| Formula | Space group | Method | Volume [Å³ per atom] | experiment |
|---|---|---|---|---|
| tetragonal RuTi2O6 | #136 | r²SCAN+U | 10.6 | - |
| KNa2Ge3S6 | P-1 | HSE | 26.9 | - |
| orthorhombic Sn10In12Mg2PTe23 | #44 | r²SCAN | 30.5 | - |
| RaTa18Mo16As4 | P4/mmm | r²SCAN+rVV10 | 17.8 | - |
| eulytine (Bi4Si3O12) | - | HSE | 14.6 | volume = 14.28 Å³/atom (diffraction) |
| trigonal NaCs2 | #164 | r²SCAN+rVV10 | 90.2 | - |
| triclinic Mo5In2O10 | #2 | r²SCAN | 14.3 | - |
| triclinic Zn5Be3As4I4 | #1 | r²SCAN+rVV10 | 24.7 | - |